| formula | space group | system | method | remark | result | observed |
|---|---|---|---|---|---|---|
| BaPtS6 | P-1 | - | HSE06 hybrid DFT | - | lattice constant a 5.592 Å; lattice constant b 5.963 Å; lattice constant c 7.776 Å; density 3.620 g/cm³; mean distance to the nearest neighbour 2.219 Å; mean distance from Pt to its 4 nearest neighbours 2.339 Å | - |
| YCoSi | P4/nmm | (100) face, 5.9 Å thick film | DFT-LDA | - | work function 3.57 eV | - |
| RbCrS2O8 | P-3 | P substituting for O (4-fold site), 1 in 24 | DFT (PBEsol) | doubtful: the run may have ended in a false, metastable or unconverged electronic or spin state | net spin moment of the cell 10 μB | - |
| LaYPd4Al2 | P-6m2 | neutral Pd interstitial, 32 atoms per supercell, pure elements as reference | DFT (PBEsol) | - | formation energy -0.49 eV | - |
| CoAuCu4Sn6 | C2/m | - | r2SCAN meta-GGA | - | lattice constant a 12.54 Å; lattice constant b 4.119 Å; lattice constant c 8.764 Å; density 8.965 g/cm³; mean distance to the nearest neighbour 2.549 Å; β of the conventional cell 90.58 ° | - |
| Zn15CdS10Te6 | Cm | close pair | HSE06 hybrid DFT | - | theoretical widest gap near the Fermi level 1.119 eV; theoretical gap between filled and empty levels 1.119 eV; interaction energy of the pair (negative for attraction) -0.013 eV | - |
| CuGaSi2O6 | R3 | - | DFT (PBEsol) | - | volume 8.9 Å³ per atom | - |
| TlHCl2 | P21/m | 2D form, 2-layer slab | rVV10 | - | ionization energy 6.91 eV | - |
| Hf2ZnN | R-3m | - | DFT (PBEsol) | - | elastic constant C13 102.7 GPa; elastic constant C33 233.0 GPa; elastic constant C44 90.30 GPa; Poisson's ratio (Hill average) 0.261; longitudinal speed of sound in a polycrystal 4.742 km/s; transverse speed of sound in a polycrystal 2.696 km/s | - |
| Nb2O5 | C2/m | - | HSE06 hybrid DFT | - | theoretical widest gap near the Fermi level 4.145 eV; theoretical gap between filled and empty levels 4.145 eV | Nb2O5 (Pbam): band gap = 3.35 eV (powder, diffuse reflectance) |
| Ta2NbWS8 | P3m1 | P at the S position (site 4 of 8), site fraction 1/32 | rVV10 | - | density of states within about 0.4 eV of the Fermi level 0.524 states/eV per atom | - |
| SrAu10Zn2 | P-1 | - | r2SCAN meta-GGA | - | density of states within about 0.4 eV of the Fermi level 0.270 states/eV per atom | - |
| InSnAu4Sb2Bi4 | Pm | - | DFT (PBEsol) | - | density of states within about 0.4 eV of the Fermi level 0.375 states/eV per atom; highest zone-centre vibration of the computed cell 131.2 cm⁻¹; energy of mixing from InAu2SbBi2 and SnAu2SbBi2 in the R3m structure 0.977 meV/atom | - |
| VMoNi8 | P4/m | - | DFT (PBEsol) | - | bulk modulus 246 GPa | - |
| Nb5CrW4 | Cm | - | HSE06 hybrid DFT | - | density of states within about 0.4 eV of the Fermi level 0.599 states/eV per atom | - |
| TbB6 | Pm-3m | - | optPBE-vdW | - | density of states within about 0.4 eV of the Fermi level 0.749 states/eV per atom; spin polarisation near the Fermi level -88.90 %; largest spin moment on one atom 5.433 μB | - |